First-principles data

Task: estimate the GGA-PBEsol result for Ag<sub>2</sub>Y<sub>2</sub>Se<sub>3</sub>S in Cm (at 2 GPa).
Answer: calculated band gap 1.45 eV

Task: estimate the GGA-PBEsol result for AlGa<sub>3</sub>NP<sub>3</sub> in Pmm2.
Answer: formation energy -0.34 eV/atom

Task: estimate the r²SCAN result for Al<sub>4</sub>InSbAs<sub>4</sub> in R3m (biaxial ε<sub>∥</sub> = -1%, (11-20) plane).
Answer: volume 24.9 Å³/atom

Q: What does GGA-PBEsol give for Na<sub>2</sub>Li<sub>2</sub>SeTe in P4mm (remark: doubtful)?
A: The hole mass (harmonic mean over directions) is 0.552 m_e.

Task: estimate the HSE result for AgNiGaAl in P4mm.
Answer: calculated band gap 0.00 eV

Q: What does MS-PBEl give for Sc3Rh2Zn in P4/mmm?
A: The formation energy is -0.82 eV/atom.

Task: estimate the GGA-PBEsol result for HfNb3CN3 in Pm-3m.
Answer: lowest optical phonon at the zone centre (negative if imaginary) 132.4 cm⁻¹, electron-phonon coupling constant λ 1.781 and electrons' mean free path at 300 K 1.818 nm

Q: What does r²SCAN give for AlGaMgSeS<sub>2</sub>Te in P1 (biaxial ε<sub>∥</sub> = +1.6%, (001) plane)?
A: The energy relative to the unstrained cell is 1.777 meV/atom and the mean in-plane stress, positive in tension is 0.684 GPa.

Task: estimate the PET-OMat-S (machine-learned potential) result for CdCN<sub>2</sub> in I-4m2.
Answer: volume 17.4 Å³/atom
Measurements on CdCN2 (R-3m) find a volume of 13.10 Å³/atom (diffraction).

Q: What does r2SCAN+rVV10 give for AlCu<sub>2</sub>Ni in F-43m (lattice parameters set to PtCu<sub>2</sub>Al values)?
A: The density of states within about 0.2 eV of the Fermi level is 0.420 states/eV per atom, the mean Fermi velocity is 7.961 10⁵ m/s and the largest spin moment on one atom is 0.000 μB.

Task: estimate the r2SCAN+D3(BJ) result for Sr2InO3H in I4mm.
Answer: calculated band gap 3.20 eV

Task: estimate the PET-OMat-S (machine-learned potential) result for ordered Sn<sub>0.2</sub>Ge<sub>0.8</sub> in Imma.
Answer: bulk modulus 50 GPa

Q: What does LDA give for SnInLaSr in F-43m (remark: doubtful: it includes the strain energy of another functional's geometry)?
A: The formation energy is -0.56 eV/atom.

Q: What does r²SCAN give for InRb<sub>2</sub>CsBr<sub>3</sub>Cl in Pm (biaxial ε<sub>∥</sub> = -1.6%, (001) plane)?
A: The mean electronic relative permittivity is 2.862 and the long-wavelength refractive index (mean over directions) is 1.692.

Q: What does rSCAN give for CdScLaLi in F-43m?
A: The density of states within about 0.2 eV of the Fermi level is 1.283 states/eV per atom and the mean Fermi velocity is 2.357 10⁵ m/s.

Task: estimate the GGA-PBEsol result for RuRhP in F-43m.
Answer: bulk modulus 262 GPa